DFT results

ordered WNbSi<sub>1.5</sub>Ge<sub>0.5</sub> in Pm / DFT (r2SCAN) / calculated E<sub>g</sub> 0.00 eV
PdPtZr<sub>4</sub> in P4/mmm / hybrid DFT (HSE06) / calculated E<sub>g</sub> 0.00 eV
ordered Na<sub>0.5</sub>Li<sub>1.5</sub>SrS<sub>2</sub> in Cm / hybrid DFT (HSE06) / calculated E<sub>g</sub> 4.33 eV
cubic HfO<sub>7</sub>V<sub>2</sub> in Pa-3 / hybrid DFT (HSE06) / calculated E<sub>g</sub> 4.12 eV
Cu<sub>6</sub>InMg<sub>2</sub>Sc<sub>3</sub> in Immm / optB88-vdW / calculated E<sub>g</sub> 0.00 eV
Cs2RbBr3 in P-3m1 / hybrid DFT (HSE06) / calculated E<sub>g</sub> 5.41 eV
Ga<sub>2</sub>In<sub>2</sub>N<sub>5</sub>Y in Imm2 / B1WC / calculated E<sub>g</sub> 1.44 eV
Ag4CaBi2 in R-3m / hybrid DFT (HSE06) / calculated E<sub>g</sub> 0.00 eV
As<sub>2</sub>B<sub>4</sub>PSb in Pmm2 / DFT (LDA) / calculated E<sub>g</sub> 0.61 eV
Ag<sub>3</sub>Ba<sub>4</sub>CuMg<sub>4</sub> in I4mm / DFT-PBEsol / calculated E<sub>g</sub> 0.00 eV
rhombohedral beta-CCuNS, +1% uniaxial strain along [11-20] / PBEsol0 / calculated E<sub>g</sub> 4.08 eV [experiment: unstrained CCuNS (beta, hexagonal (rhombohedral), R3m): band gap 3.6 eV (powder, UV-visible absorption)]
SrNiSeO6 in P312, on the lattice of SrNiTeO6 / HISS+SOC / calculated E<sub>g</sub> 3.57 eV
Al<sub>3</sub>Ga<sub>2</sub>InP<sub>6</sub> in P3m1 / DFT (r2SCAN) / calculated E<sub>g</sub> 1.55 eV
AgBr<sub>3</sub>ILi<sub>3</sub> in Cm / RS-DDH / calculated E<sub>g</sub> 5.54 eV
CaCl<sub>4</sub>CsRb in I4mm, +2.4% biaxial strain in the (001) plane / r2SCANh+SOC / calculated E<sub>g</sub> 6.25 eV
BiSe<sub>3</sub>Si in P-31m, on the lattice of SiBiTe3 / LC-ωPBE / calculated E<sub>g</sub> 5.35 eV
ordered GaP<sub>0.5</sub>As<sub>0.5</sub> in C2/m / TPSSh / calculated E<sub>g</sub> 1.02 eV [experiment: GaP0.5As0.5 (alloy, F-43m): band gap 2.0 eV (300 K)]
ordered Sn<sub>0.2</sub>Ge<sub>0.8</sub>S<sub>0.2</sub>Se<sub>0.8</sub> in R3m / hybrid DFT (HSE06) / calculated E<sub>g</sub> 0.58 eV
MgO<sub>6</sub>V<sub>2</sub> in C2/m, +0.8% biaxial strain in the (001) plane / DFT-PBEsol (remark: doubtful: this method may have relaxed the cell to another structure than the given one) / calculated E<sub>g</sub> 2.51 eV
Ag<sub>3</sub>Ni<sub>3</sub>Sn<sub>2</sub> in P-6m2 / r2SCAN+rVV10 / calculated E<sub>g</sub> 0.00 eV
FePd in I4<sub>1</sub>/amd, +1% biaxial strain in the (001) plane, other dimensions held / hybrid DFT (HSE06) / calculated E<sub>g</sub> 0.00 eV
Au<sub>2</sub>CoIrSr<sub>8</sub> in I4/mmm / hybrid DFT (HSE06) / calculated E<sub>g</sub> 0.00 eV
AuCl<sub>3</sub>Na<sub>4</sub> in Pm-3m / AM05 / calculated E<sub>g</sub> 3.53 eV
ScZrZn2 in Fm-3m / DFT (r2SCAN) / calculated E<sub>g</sub> 0.00 eV